Simulation summary

Q: What does HSE06 give for tetragonal VTi3C4 (I4/mmm)?
A: The compression modulus is 294 GPa.

Q: What does PET-OMAD-S (machine-learned potential) give for cubic Mg2FeH6 (Fm-3m)?
A: The compression modulus is 77 GPa.
As measured, it has a bulk modulus of 75.4 GPa (powder, high-pressure synchrotron X-ray diffraction).

Task: estimate the MACE-MPA-0 (machine-learned potential) result for tetragonal Rh2PtInB (P4/mmm).
Answer: compression modulus 193 GPa

Q: What does PBEsol give for orthorhombic Rb2V2BrCl5 (Amm2) (remark: not the ground state)?
A: The compression modulus is 21 GPa.

Task: estimate the PBEsol result for rhombohedral Mg5ZnTe3Se3 (R3).
Answer: compression modulus 43 GPa

Task: estimate the PBEsol result for Hg4Te3S (P-43m).
Answer: compression modulus 45 GPa

Q: What does HSE06 give for cubic Rh3Ga (Pm-3m)?
A: The compression modulus is 241 GPa.

Q: What does PET-MAD-S 1.6+D3(BJ) (machine-learned potential) give for monoclinic Po3TeSe8 (C2)?
A: The compression modulus is 21 GPa.

Q: What does MACE-MPA-0 (machine-learned potential) give for hexagonal Ti2RhC (P63/mmc)?
A: The compression modulus is 180 GPa.

Task: estimate the HSE06 result for ScTiCu4In2 (P4/mmm).
Answer: compression modulus 112 GPa

Task: estimate the vdW-DF-cx result for CsZnAs (P63/mmc).
Answer: compression modulus 34 GPa

Task: estimate the MACE-MPA-0 (machine-learned potential) result for trigonal Ti3C2N (P-3m1).
Answer: compression modulus 281 GPa